{"compound": "Be2AlNi3", "space_group": "P-3m1", "method": "SevenNet-0 (machine-learned potential)", "bulk modulus [GPa]": 186}
{"compound": "(11-20) N₂NbTi surface", "space_group": "P-6m2, #187", "system": "thickness t = 5.9 Å", "method": "MACE-MPA-0 (machine-learned potential)", "γ_surf [J m-2]": 2.39}
{"compound": "Al₃AsPSb", "space_group": "Cm, #8", "method": "revPBE", "calculated lowest direct band-gap energy E_dir [eV]": 0.953}
{"compound": "CdSb", "space_group": "Pbca", "system": "(001) surface, 8.5 Å film", "method": "r2SCAN", "ionization potential [eV]": 4.65}
{"compound": "(0001) CoFe₄Ni₂ surface", "space_group": "R-3m, #166", "system": "thickness t = 5.7 Å", "method": "MEAM (force field)", "γ_surf [J m-2]": 2.29}
{"compound": "In₂Na₃S₆Y", "space_group": "C2/m, #12", "method": "LDA", "V/N [A^3/atom]": 20.6}
{"compound": "ordered Mo₀.₂₅W₀.₇₅Se₁.₅Te₀.₅", "system": "freestanding sheet", "method": "PBEsol", "effective mass of electrons [m_0]": 0.57}
{"compound": "ScInO3", "space_group": "R3c", "system": "neutral Cu interstitial, 40-atom cell, from the pure elements", "method": "r2SCAN", "ΔE_f [eV]": 4.26}
{"compound": "GeN₄Si₂", "space_group": "Pm, #6", "method": "PBEsol", "calculated widest band gap in the vicinity of the Fermi level [eV]": 3.667, "calculated ε(lowest unoccupied) − ε(highest occupied) [eV]": 3.667}
{"compound": "(10-10) wurtzite SZn surface", "system": "thickness t = 16.4 Å", "method": "PBEsol", "ionization potential [eV]": 5.97, "lab value": "SZn (phase not stated): ionisation energy 7.5 eV (photothreshold)"}
{"compound": "Al₃Ga₂InTe₆", "system": "freestanding sheet", "method": "PBE", "remark": "doubtful", "ionization potential [eV]": 5.11}
{"compound": "Al₅AsIn₂P₂Sb₄", "space_group": "Cm, #8", "method": "LDA", "remark": "doubtful: it includes the strain energy of another functional's geometry", "alloy formation enthalpy from the P1 parent compounds In₂Al₅AsSb₆ and In₂Al₅AsP₆ [meV per atom]": 35.69}
{"compound": "CdI₂", "system": "S-for-I substitution in a sheet, doped with 7.14% sulfur, biaxially strained in-plane by +1%", "method": "HSE06", "remark": "doubtful", "electron affinity χ [eV]": 5.79}
{"compound": "(11-20) ordered ZnS₀.₇₅Se₀.₂₅ surface", "space_group": "P3m1, #156", "system": "thickness t = 9.5 Å", "method": "HSE06@PBE", "calculated energy band gap [eV]": 3.56}
{"compound": "CuPt-type In₀.₅Al₀.₅P", "system": "Si-for-In substitution, 1 in every 7 substituted", "method": "PBE", "lattice constant a [Å]": 4.001, "lattice parameter c [Å]": 19.84, "mean distance between the dopant and its 4 nearest neighbours [Å]": 2.301, "volume change per atom [%]": -2.601}
{"compound": "(100) ordered W₀.₅Mo₁.₅N surface", "space_group": "Imm2, #44", "system": "thickness t = 6.3 Å", "method": "PBE", "work function Φ [eV]": 3.63}
{"compound": "ordered Al₀.₅In₀.₅GaO₃", "space_group": "R3, #146", "system": "Si-for-Ga substitution (site 1 of 2), 1 in every 8 substituted", "method": "r2SCAN", "calculated widest band gap in the vicinity of the Fermi level [eV]": 3.256, "calculated ε(lowest unoccupied) − ε(highest occupied) [eV]": 0.000}
{"compound": "InN₃ScY", "system": "slab cut parallel to the (010) plane, roughly 7 angstroms thick, using the ordered phase's crystallographic axes, outermost yttrium atoms replaced by aluminum", "method": "SCAN", "electron affinity χ [eV]": 3.82}
{"compound": "diamond cubic Si", "space_group": "Fd-3m", "system": "(111) surface, 12.6 Å film, hydrogen-capped", "method": "HSE06", "ionization potential [eV]": 5.15}
{"compound": "WSeS", "space_group": "C2/m", "system": "Te substituting for Se (site 1 of 2), 1 in 8", "method": "HSE06", "calculated widest band gap in the vicinity of the Fermi level [eV]": 1.514, "calculated ε(lowest unoccupied) − ε(highest occupied) [eV]": 1.514, "lab value": "WSeS (P3m1): optical gap 1.89 eV (film, 1 layer, 4 K, reflectance contrast and photoluminescence)"}
{"compound": "GaInSe₃", "space_group": "R32, #155", "system": "Al-for-Ga substitution, 1 in every 6 substituted", "method": "r2SCAN", "remark": "doubtful: the average over energy may be far from the value at the Fermi level itself, and can even change the other way", "near-Fermi-level density of states (DOS, window half-width ≈ 0.4 eV) [states/eV per atom]": 0.250}
{"compound": "Li2PNO2", "space_group": "Cmc21", "system": "Si substituting for P, 1 in 6", "method": "PBE", "remark": "doubtful: it includes the strain energy of another functional's geometry", "energy of substitution [eV]": 1.00}
{"compound": "NiFe", "space_group": "R-3m", "method": "PBE", "magnetization M [μ_B/atom]": 1.58, "lab value": "Fe0.5Ni0.5 (alloy, Fm-3m): saturation moment per atom 1.69 μB (experimental value quoted from Swartzendruber et al.)"}
{"compound": "(100) ordered Ge₀.₅Si₀.₅O₂ surface", "space_group": "Cmmm, #65", "system": "thickness t = 6.1 Å", "method": "SCAN", "ionization potential [eV]": 8.62}